{"formula": "Zn2SnGeO6", "sg": "R3", "xc": "DFT (PBE)", "lattice parameter a [Å]": 5.215, "c-axis lattice parameter [Å]": 14.09, "calculated density [g/cm³]": 6.276, "⟨dNN⟩ [Å]": 1.972, "shortest bond length from O to its first coordination sphere [Å]": 1.908, "maximum first-shell O–neighbour separation r_max [Å]": 2.281}
{"formula": "Ba2TiPbO6", "sg": "Amm2", "case": "-0.75% biaxial strain in the (001) plane", "xc": "r2SCAN meta-GGA", "lattice parameter a [Å]": 8.115, "lattice parameter b [Å]": 5.906, "c-axis lattice parameter [Å]": 6.041, "calculated density [g/cm³]": 7.177, "⟨dNN⟩ [Å]": 2.133, "shortest bond length from Ti to its first coordination sphere [Å]": 1.839}
{"formula": "Bi5FeTi3O15", "sg": "Cm", "xc": "PBE+U", "lattice parameter a [Å]": 5.709, "lattice parameter b [Å]": 5.545, "c-axis lattice parameter [Å]": 20.85, "β (conventional cell) [°]": 97.20}
{"formula": "La3Ti2N3O4", "sg": "I-4m2", "case": "-1.5% biaxial strain in the (001) plane", "xc": "DFT (PBEsol)", "lattice parameter a [Å]": 3.846, "c-axis lattice parameter [Å]": 20.82, "calculated density [g/cm³]": 6.669, "⟨dNN⟩ [Å]": 2.134, "shortest bond length from La to its first coordination sphere [Å]": 2.349, "maximum first-shell La–neighbour separation r_max [Å]": 2.919}
{"formula": "W2MoS6", "sg": "P3m1", "case": "+1.5% biaxial strain in the (0001) plane", "xc": "r²SCAN+D3(BJ)", "lattice parameter a [Å]": 3.217, "c-axis lattice parameter [Å]": 18.40, "calculated density [g/cm³]": 6.603, "⟨dNN⟩ [Å]": 2.414, "shortest bond length from S to its first coordination sphere [Å]": 2.411, "maximum first-shell S–neighbour separation r_max [Å]": 2.415}
{"formula": "Al2CS", "sg": "R-3m", "case": "-1% uniaxial strain along [1-100]", "xc": "DFT (PBE)", "lattice parameter a [Å]": 3.184, "c-axis lattice parameter [Å]": 16.49, "calculated density [g/cm³]": 3.354, "⟨dNN⟩ [Å]": 2.202, "shortest bond length from Al to its first coordination sphere [Å]": 2.100, "maximum first-shell Al–neighbour separation r_max [Å]": 2.121}
{"formula": "InNaO", "sg": "P4/mmm", "case": "+1.5% biaxial strain in the (001) plane", "xc": "DFT (PBE)", "lattice parameter a [Å]": 3.468, "c-axis lattice parameter [Å]": 4.499, "calculated density [g/cm³]": 4.720, "⟨dNN⟩ [Å]": 2.317, "shortest bond length from O to its first coordination sphere [Å]": 2.250, "maximum first-shell O–neighbour separation r_max [Å]": 2.452}
{"formula": "MoGeO4", "sg": "I-4m2", "case": "at 6 GPa", "xc": "DFT (PBEsol)", "lattice parameter a [Å]": 3.750, "c-axis lattice parameter [Å]": 9.718, "calculated density [g/cm³]": 5.651, "⟨dNN⟩ [Å]": 1.915, "mean bond length between the Mo site and its 6 nearest neighbours [Å]": 1.970}
{"formula": "FeCo2", "sg": "C2/m", "case": "+3% biaxial strain in the (001) plane", "xc": "DFT (PBEsol)", "lattice parameter a [Å]": 8.399, "lattice parameter b [Å]": 2.538, "c-axis lattice parameter [Å]": 6.770, "calculated density [g/cm³]": 8.816, "⟨dNN⟩ [Å]": 2.423, "shortest bond length from Fe to its first coordination sphere [Å]": 2.453}
{"formula": "HfZrTiN3", "sg": "I4mm", "xc": "DFT (PBEsol)", "lattice parameter a [Å]": 3.141, "c-axis lattice parameter [Å]": 13.32, "calculated density [g/cm³]": 9.089, "⟨dNN⟩ [Å]": 2.167}
{"formula": "Sc2In3AlN6", "sg": "Amm2", "case": "-1.5% uniaxial strain along [010]", "xc": "DFT (PBEsol)", "lattice parameter a [Å]": 4.547, "lattice parameter b [Å]": 4.484, "c-axis lattice parameter [Å]": 13.50, "calculated density [g/cm³]": 6.581, "⟨dNN⟩ [Å]": 2.170, "shortest bond length from In to its first coordination sphere [Å]": 2.242}
{"formula": "TaTi3Si4", "sg": "Pmmm", "xc": "DFT (PBE)", "lattice parameter a [Å]": 3.594, "lattice parameter b [Å]": 4.403, "c-axis lattice parameter [Å]": 7.569, "calculated density [g/cm³]": 6.057, "⟨dNN⟩ [Å]": 2.603, "shortest bond length from Ti to its first coordination sphere [Å]": 2.584}
{"formula": "ordered K0.6Na0.4Cl", "sg": "Immm", "case": "-0.5% uniaxial strain along [010]", "xc": "DFT (PBEsol)", "lattice parameter a [Å]": 4.169, "lattice parameter b [Å]": 6.022, "c-axis lattice parameter [Å]": 21.28, "calculated density [g/cm³]": 2.117, "⟨dNN⟩ [Å]": 2.893, "shortest bond length from Cl to its first coordination sphere [Å]": 2.782}
{"formula": "ordered In0.2Ga0.8Sb", "sg": "R3m", "xc": "DFT (PBE)", "lattice parameter a [Å]": 4.454, "c-axis lattice parameter [Å]": 54.62, "calculated density [g/cm³]": 5.321, "⟨dNN⟩ [Å]": 2.705}
{"formula": "Bi-IV", "case": "+1% biaxial strain in the (001) plane", "measured": "Bi (Cmce): a = 4.53, c = 4.87 Å (film, 1 layer, 295 K, STM, on the paper's own axes); unstrained Bi (native bismuth, R-3m): density 9.8 g/cm³", "xc": "DFT (PBE)", "lattice parameter a [Å]": 11.68, "lattice parameter b [Å]": 6.870, "c-axis lattice parameter [Å]": 6.589, "calculated density [g/cm³]": 10.50, "⟨dNN⟩ [Å]": 3.324, "shortest bond length from Bi to its first coordination sphere [Å]": 3.310}
{"formula": "ordered Ge0.7Si0.3", "sg": "R3m", "case": "+1.5% biaxial strain in the (0001) plane", "xc": "DFT (PBEsol)", "lattice parameter a [Å]": 4.024, "c-axis lattice parameter [Å]": 48.27, "calculated density [g/cm³]": 4.363, "⟨dNN⟩ [Å]": 2.429, "shortest bond length from Si to its first coordination sphere [Å]": 2.405, "maximum first-shell Si–neighbour separation r_max [Å]": 2.445}
{"formula": "GeSb2Se4", "sg": "I-4m2", "xc": "DFT (PBEsol)", "lattice parameter a [Å]": 5.648, "c-axis lattice parameter [Å]": 11.14, "calculated density [g/cm³]": 5.907, "⟨dNN⟩ [Å]": 2.790}
{"formula": "CdCoMn4O8", "sg": "F-43m", "xc": "PBE+U", "lattice parameter a [Å]": 8.729}
{"formula": "stannite-type Cu2ZnGeSe4", "case": "+1.5% biaxial strain in the (001) plane", "measured": "unstrained Cu2ZnGeSe4 (stannite, I-42m): a = 5.62, c = 11.06 Å; unstrained Cu2ZnGeSe4 (tetragonal stannite, I-42m): density 5.54 g/cm³ (calculated from X-ray cell)", "xc": "DFT (PBEsol)", "lattice parameter a [Å]": 5.646, "c-axis lattice parameter [Å]": 10.88, "calculated density [g/cm³]": 5.561, "⟨dNN⟩ [Å]": 2.397, "shortest bond length from Ge to its first coordination sphere [Å]": 2.430, "maximum first-shell Ge–neighbour separation r_max [Å]": 2.430}
{"formula": "Co6ZrSiGe5", "sg": "P6mm", "case": "at 2.5 GPa", "xc": "DFT (PBEsol)", "lattice parameter a [Å]": 4.947, "c-axis lattice parameter [Å]": 7.668, "calculated density [g/cm³]": 8.542, "⟨dNN⟩ [Å]": 2.411, "shortest bond length from Co to its first coordination sphere [Å]": 2.383, "maximum first-shell Co–neighbour separation r_max [Å]": 2.583}
{"formula": "MgPdTe4", "sg": "P21/c", "xc": "DFT (PBEsol)", "lattice parameter a [Å]": 6.718, "lattice parameter b [Å]": 6.823, "c-axis lattice parameter [Å]": 6.899, "calculated density [g/cm³]": 6.733, "⟨dNN⟩ [Å]": 2.732, "β (conventional cell) [°]": 90.66}
{"formula": "AgGaVO4", "sg": "Imma", "xc": "PBE+U", "lattice parameter a [Å]": 6.158, "lattice parameter b [Å]": 6.215, "c-axis lattice parameter [Å]": 8.818}
{"formula": "CoAlO3", "sg": "R-3", "case": "at 6 GPa", "xc": "DFT (PBEsol)", "lattice parameter a [Å]": 4.753, "c-axis lattice parameter [Å]": 12.74, "calculated density [g/cm³]": 5.351, "⟨dNN⟩ [Å]": 1.850, "shortest bond length from Co to its first coordination sphere [Å]": 1.890, "maximum first-shell Co–neighbour separation r_max [Å]": 1.893}
{"formula": "TiNiSi-type MnNiGe", "case": "+3.6% uniaxial strain along [010]", "measured": "MnNiGe (Pnma): a = 6.041, b = 3.717, c = 7.078 Å (100 K, synchrotron powder XRD, on the paper's own axes)", "xc": "DFT (PBE)", "lattice parameter a [Å]": 5.886, "lattice parameter b [Å]": 3.796, "c-axis lattice parameter [Å]": 7.060, "calculated density [g/cm³]": 7.843, "⟨dNN⟩ [Å]": 2.397, "shortest bond length from Mn to its first coordination sphere [Å]": 2.523}